Calculated properties

formula	symmetry	system	experiment	theory	remark	result
ScGe2SbS5	P3m1	sheet, 1 layer	-	MS2	doubtful	electron affinity 5.67 eV
InAlPSb	R3m	-	-	DFT (PBEsol)	-	lattice constant a 4.211 Å; lattice constant c 21.07 Å
Zr2N	P42/mnm	O substituting for N, 1 in 8	-	DFT (PBE)	doubtful: it includes the strain energy of another functional's geometry	substitution energy -1.47 eV
NaSi2N3	Cmc21	-	volume 10.59 Å³/atom (293 K, diffraction)	r2SCAN+D3(BJ)	-	volume 10.4 Å³/atom